Computed values

ZrV2SSe5 [P3m1], on the lattice of ZrSn2SSe5 by DFT-LDA → total magnetic moment per atom 0.26 μB/atom
PbSi2N4 [No. 122], on the lattice of GeSi2N4 by GFN1-xTB (tight binding) → calculated smallest direct gap 2.963 eV
corundum-type gallium sesquioxide by PBE0@PBE → calculated band-gap energy 5.13 eV [experimental value: band gap 5.1 eV (α, corundum)]
Si2N2O [Cmc21] by DFT (PBEsol) → hole effective mass (harmonic mean over directions) 2.354 m0
Fe3NiSi [P213], +3.6% biaxial strain in the (001) plane by DFT (PBEsol) → average volume per atom 11.3 Å3/atom
AlBN2 [P3m1] by WC → average volume per atom 8.2 Å3/atom
Ti8CN7 [No. 65], +2% biaxial strain in the (001) plane by r2SCAN meta-GGA → longest C–X distance (X = first-shell neighbor) 2.141 Å, ε_⊥ (normal to the (001) plane) -0.830 %
Sn4S5Se3 [No. 8], Cm order with 33% unlike pairs by PBE+D3(BJ) → calculated band-gap energy 0.63 eV [experimental value: SnS1.25Se0.75 (alloy, P-3m1): optical gap 1.71 eV (300 K, piezoreflectance)]
K2Ti4Cr2O13 [No. 12] by r2SCAN meta-GGA → highest spin magnetic moment among all atomic sites 2.210 μ_B
ScAl2N3 [Cm] by DFT (PBEsol) → calculated band-gap energy 3.41 eV
YInAl2O6 [No. 155] by DFT (PBEsol) → hole effective mass (harmonic mean over directions) 0.743 m0
KNi2ZnF7 [No. 74] by PBE+U → a-axis length 7.115 Å, lattice parameter b 7.394 Å, unit-cell parameter c 10.78 Å
BaCaF4 [No. 166] by DFT (PBE) → average volume per atom 17.3 Å3/atom
ScAlN2 [No. 12], +1.6% biaxial strain in the (010) plane by DFT (PBEsol) → strain energy per atom 7.932 meV/atom, mean in-plane normal stress in the tension-positive convention 7.903 GPa
AlB5N3As3 [C2] by PET-OMat-S+D3(BJ) (machine-learned potential) → formation energy per atom -0.16 eV per atom
alpha-germanium by GFN1-xTB (tight binding) → electronic density of states near the Fermi level (within about 0.4 eV) 0.063 states/eV per atom
ilmenite cadmium metastannate [No. 148], +2.4% uniaxial strain along [0001] by DFT (PBEsol) → average lateral strain -0.566 %
Ni3Au [No. 225] by DFT-LDA → total magnetic moment per atom 0.33 μB/atom [experimental value: Ni0.75Au0.25 (alloy, Fm-3m): saturation moment per atom 0.32 μB (quenched solid solution, from saturation magnetisation extrapolated to 0 K)]
HfSnS2Se2, 2D sheet by DFT (PBEsol) → formation energy per atom -0.87 eV per atom
SnSiO4 [No. 65], +1% biaxial strain in the (001) plane by CHGNet 0.3.0 (machine-learned potential) → lowest optical phonon frequency at Γ (imaginary shown as negative) 123.2 cm-1
LaSb2FeO6 [No. 146] by DFT (PBEsol) (remark: doubtful) → effective mass of electrons 6.83 m0
LiAuTe [No. 63] by PET-OMat-S (machine-learned potential) (remark: doubtful; without LO-TO splitting) → top zone-centre optical mode 199 cm-1
ZrTi2Ta2N5 [R3m] by PET-MAD-S 1.6 (machine-learned potential) (remark: without LO-TO splitting) → top zone-centre optical mode 579 cm-1
Ga4N3As [No. 156], -3% uniaxial strain along [1-100] by PET-MAD-S 1.6 (machine-learned potential) → average volume per atom 13.5 Å3/atom
PbCdTe2 [No. 156] by DFT-LDA → average volume per atom 38.2 Å3/atom
D022 tantalum trialuminide [No. 139] by DFT (PBEsol) → average volume per atom 15.6 Å3/atom [experimental value: volume 15.75 Å³/atom (293 K, diffraction)]
PtNi5 [No. 65], no spin by DFT (PBE) (remark: doubtful: the average over energy may be far from the value at the Fermi level itself, and can even change the other way) → electronic density of states near the Fermi level (within about 0.4 eV) 2.045 states/eV per atom
ScMg [No. 221], on the lattice of ScAg by DFT (PBEsol) → electronic density of states near the Fermi level (within about 0.2 eV) 1.170 states/eV per atom, mean Fermi velocity ⟨v_F⟩ 3.139 10⁵ m/s
Ga3Al2N5 [R3m], +1.5% biaxial strain in the (0001) plane by DFT (PBEsol) → calculated smallest direct gap 2.204 eV [experimental value: Al0.4Ga0.6N (alloy, wurtzite, P63mc): band gap 4.22 eV (film, 295 K, optical transmission)]
Mn3Ni3Sn2 [No. 99] by PET-OMat-S (machine-learned potential) → average volume per atom 13.8 Å3/atom
rock-salt scandium monosulphide [No. 225] by DFT (PBE) → electronic density of states near the Fermi level (within about 0.2 eV) 0.546 states/eV per atom, mean Fermi velocity ⟨v_F⟩ 7.124 10⁵ m/s, directionally averaged bare plasma frequency 6.538 eV, direction-averaged ρλ 8.598 10⁻¹⁶ Ω m²
cubic tungstia by DFT (PBE) (remark: without LO-TO splitting) → top zone-centre optical mode 566 cm-1